Calculated properties

Task: estimate the GGA-PBEsol result for a vanadium substitutional on copper in copper molybdate-III (site fraction 1/4) (remark: not the ground state).
Answer: lattice parameter along the a axis 4.592 Å, lattice constant b 4.879 Å, c-axis lattice parameter 5.695 Å, doped-site bond distance d_avg, averaged over the 4 nearest neighbours 1.858 Å and relative change in mean atomic volume -3.238 %

Q: What does r²SCAN give for a niobium substitutional on zirconium in Y3Zr2N4 (space group P-3m1) (site fraction 1/8)?
A: The lattice parameter along the a axis is 3.352 Å, the c-axis lattice parameter is 14.00 Å, the doped-site bond distance d_avg, averaged over the 6 nearest neighbours is 2.298 Å and the relative change in mean atomic volume is -0.698 %.

Task: estimate the GGA-PBEsol result for a vanadium substitutional on platinum in L10 PtMn (site fraction 1/16).
Answer: lattice parameter along the a axis 2.721 Å, c-axis lattice parameter 3.716 Å, doped-site bond distance d_avg, averaged over the 12 nearest neighbours 2.672 Å and relative change in mean atomic volume -1.094 %

Task: estimate the HSE result for a lead substitutional on germanium in Zr3GeO8 (space group I-42m) (site fraction 1/4).
Answer: lattice parameter along the a axis 5.035 Å, c-axis lattice parameter 10.48 Å, doped-site bond distance d_avg, averaged over the 4 nearest neighbours 2.018 Å and relative change in mean atomic volume 1.686 %

Q: What does r²SCAN give for Ca5Ge3H (space group I4/mcm)?
A: The lattice parameter along the a axis is 7.722 Å and the c-axis lattice parameter is 14.43 Å.
In experiments on it, a = 7.722, c = 14.66 Å.

Q: What does GGA-PBEsol give for Zr2Fe3Si (space group P63/mmc)?
A: The lattice parameter along the a axis is 4.923 Å and the c-axis lattice parameter is 7.920 Å.

Task: estimate the r²SCAN result for Al substituting for Zn (next to 12 Zn) in TaZn7 (space group Fm-3m) (1 in 28).
Answer: lattice parameter along the a axis 7.796 Å, doped-site bond distance d_avg, averaged over the 12 nearest neighbours 2.776 Å and relative change in mean atomic volume 0.113 %

Task: estimate the r²SCAN result for NaNiO2 (space group Pmmn).
Answer: lattice parameter along the a axis 2.789 Å, lattice constant b 4.478 Å, c-axis lattice parameter 6.236 Å, mass density 4.847 g/cc, ⟨dNN⟩ 1.971 Å and shortest interatomic contact 1.868 Å
In experiments on NaNiO2 (monoclinic low-temperature form, C2/m), the density is 4.72 g/cm³.

Task: estimate the r²SCAN result for Pt substituting for V in A15 V3Pd (space group Pm-3n) (1 in 24).
Answer: lattice parameter along the a axis 4.785 Å, doped-site bond distance d_avg, averaged over the 14 nearest neighbours 2.796 Å and relative change in mean atomic volume 0.246 %

Q: What does r²SCAN give for Nb4W3 (space group P1)?
A: The lattice parameter along the a axis is 3.221 Å, the lattice constant b is 5.382 Å and the c-axis lattice parameter is 7.247 Å.

Q: What does r²SCAN give for inverse spinel copper(II) gallate (space group Imma)?
A: The lattice parameter along the a axis is 5.673 Å, the lattice constant b is 5.787 Å and the c-axis lattice parameter is 8.708 Å.

Q: What does r²SCAN give for Nb substituting for V in NaCaVO4 (space group Cmcm) (1 in 4)?
A: The lattice parameter along the a axis is 5.953 Å, the lattice constant b is 9.351 Å, the c-axis lattice parameter is 7.119 Å, the doped-site bond distance d_avg, averaged over the 4 nearest neighbours is 1.845 Å and the relative change in mean atomic volume is 2.260 %.

Task: estimate the r²SCAN result for an arsenic substitutional on silicon (4-fold site) in Sr2Cu4ZnSi3 (space group C222) (site fraction 1/9).
Answer: lattice parameter along the a axis 5.949 Å, lattice constant b 5.947 Å, c-axis lattice parameter 9.931 Å, doped-site bond distance d_avg, averaged over the 4 nearest neighbours 2.523 Å and relative change in mean atomic volume 0.584 %

Task: estimate the r²SCAN result for an indium substitutional on gallium (site 2 of 3) in Zr2RuGa8 (space group P4/mmm) (site fraction 1/32).
Answer: lattice parameter along the a axis 4.174 Å, c-axis lattice parameter 10.81 Å, doped-site bond distance d_avg, averaged over the 12 nearest neighbours 2.983 Å and relative change in mean atomic volume 0.937 %

Q: What does r²SCAN give for a bismuth substitutional on tin in Cu2CdSnS2Se2 (space group Fmm2) (site fraction 1/4)?
A: The lattice parameter along the a axis is 8.123 Å, the lattice constant b is 8.090 Å, the c-axis lattice parameter is 11.28 Å, the doped-site bond distance d_avg, averaged over the 4 nearest neighbours is 2.705 Å and the relative change in mean atomic volume is 1.519 %.

Q: What does r²SCAN give for TiNb3C2N2 (space group I4/mmm)?
A: The lattice parameter along the a axis is 4.409 Å and the c-axis lattice parameter is 8.817 Å.

Q: What does r²SCAN give for In substituting for Al in Co2AlSi2 (space group P-3m1) (1 in 9)?
A: The lattice parameter along the a axis is 3.924 Å, the c-axis lattice parameter is 4.583 Å, the doped-site bond distance d_avg, averaged over the 6 nearest neighbours is 2.460 Å and the relative change in mean atomic volume is 1.553 %.

Task: estimate the r²SCAN result for Rh5NiIn6 (space group P2/m).
Answer: lattice parameter along the a axis 4.593 Å, lattice constant b 6.203 Å and c-axis lattice parameter 7.064 Å

Q: What does r²SCAN give for a barium substitutional on rubidium in RbLiTe (space group P4/nmm) (site fraction 1/16)?
A: The lattice parameter along the a axis is 4.962 Å, the c-axis lattice parameter is 7.927 Å, the doped-site bond distance d_avg, averaged over the 14 nearest neighbours is 3.885 Å and the relative change in mean atomic volume is -0.179 %.

Task: estimate the r2SCAN+D3(BJ) result for a phosphorus substitutional on selenium (next to 3 Ge) in ordered Sn0.5Ge0.5SSe (space group P3m1) (site fraction 1/8).
Answer: lattice parameter along the a axis 3.641 Å, c-axis lattice parameter 11.91 Å, doped-site bond distance d_avg, averaged over the 3 nearest neighbours 2.414 Å and relative change in mean atomic volume -0.765 %

Q: What does r²SCAN give for ordered Sn0.125Ge0.25Si0.625 (space group P3m1)?
A: The lattice parameter along the a axis is 3.964 Å and the c-axis lattice parameter is 26.34 Å.

Q: What does r²SCAN give for CaSnF6 (space group Fm-3m)?
A: The lattice parameter along the a axis is 8.444 Å.

Q: What does r²SCAN give for a phosphorus substitutional on tellurium in Ga4SnSb2Te (space group I-42m) (site fraction 1/4)?
A: The lattice parameter along the a axis is 6.096 Å, the c-axis lattice parameter is 12.31 Å, the doped-site bond distance d_avg, averaged over the 4 nearest neighbours is 2.424 Å and the relative change in mean atomic volume is -2.773 %.

Task: estimate the r²SCAN result for Ga5AlP5As (space group P3m1).
Answer: lattice parameter along the a axis 3.871 Å and c-axis lattice parameter 19.15 Å

Task: estimate the GGA-PBEsol result for SnZnO2 (space group P-1).
Answer: lattice parameter along the a axis 3.411 Å, lattice constant b 8.048 Å, c-axis lattice parameter 9.042 Å, mass density 6.027 g/cc, ⟨dNN⟩ 2.008 Å and shortest interatomic contact 1.918 Å

Task: estimate the r²SCAN result for a phosphorus substitutional on vanadium (site 2 of 3) in Ba5V5O14 (space group P-3m1) (site fraction 1/5).
Answer: lattice parameter along the a axis 5.768 Å, c-axis lattice parameter 12.83 Å, doped-site bond distance d_avg, averaged over the 6 nearest neighbours 2.213 Å and relative change in mean atomic volume 6.489 %

Task: estimate the GGA-PBEsol result for CoFe (space group Pm-3m).
Answer: lattice parameter along the a axis 2.798 Å, mass density 8.705 g/cc, ⟨dNN⟩ 2.423 Å and shortest interatomic contact 2.423 Å
As measured, it has a = 2.86 Å (wairauite) and a density of 8.2 g/cm³ (wairauite).

Q: What does r²SCAN give for an aluminum substitutional on germanium in La2GeMoO8 (space group I-4) (site fraction 1/5)?
A: The lattice parameter along the a axis is 5.292 Å, the c-axis lattice parameter is 11.71 Å, the doped-site bond distance d_avg, averaged over the 4 nearest neighbours is 1.791 Å and the relative change in mean atomic volume is 0.087 %.

Task: estimate the GGA-PBEsol result for Co8Ga (space group I4/mmm).
Answer: lattice parameter along the a axis 7.417 Å, c-axis lattice parameter 3.486 Å, mass density 9.370 g/cc, ⟨dNN⟩ 2.398 Å and shortest interatomic contact 2.377 Å

Task: estimate the r²SCAN result for a bismuth substitutional on tin (next to 4 S and 2 Se) in ordered Pb2SnS1.5Se1.5 (space group Pmm2) (site fraction 1/4).
Answer: lattice parameter along the a axis 4.309 Å, lattice constant b 6.030 Å, c-axis lattice parameter 12.66 Å, doped-site bond distance d_avg, averaged over the 6 nearest neighbours 2.933 Å and relative change in mean atomic volume 0.054 %

Q: What does r2SCAN+rVV10 give for tungsten ditelluride (WTe2) (space group Pmn21)?
A: The lattice parameter along the a axis is 3.502 Å, the lattice constant b is 6.274 Å, the c-axis lattice parameter is 14.36 Å, the mass density is 9.241 g/cc, the ⟨dNN⟩ is 2.744 Å and the average interlayer distance d is 7.181 Å.
Experiment gives it a = 3.496, b = 6.282, c = 14.073 Å (orthorhombic Td, earlier experimental lattice parameter, on the paper's own axes) and a density of 9.43 g/cm³.

Q: What does r2SCAN+D3(BJ) give for P substituting for Se in Sb2Se2Te (space group R-3m) (1 in 14)?
A: The lattice parameter along the a axis is 4.092 Å, the c-axis lattice parameter is 29.40 Å, the doped-site bond distance d_avg, averaged over the 3 nearest neighbours is 2.635 Å and the relative change in mean atomic volume is -1.373 %.